Calculated properties

When layered perovskite neodymium dititanate is calculated with GGA-PBEsol (remark: of the electrons alone, at long wavelengths), the real part of the refractive index is 2.37 and the double refraction is 0.115.

As measured, MnAs (Pnma) has a volume of 16.73 Å³/atom (diffraction). We ran PBE+D3 on α-MnAs [P63/mmc] and found that its volume per atom is 15.0 Å³ per atom.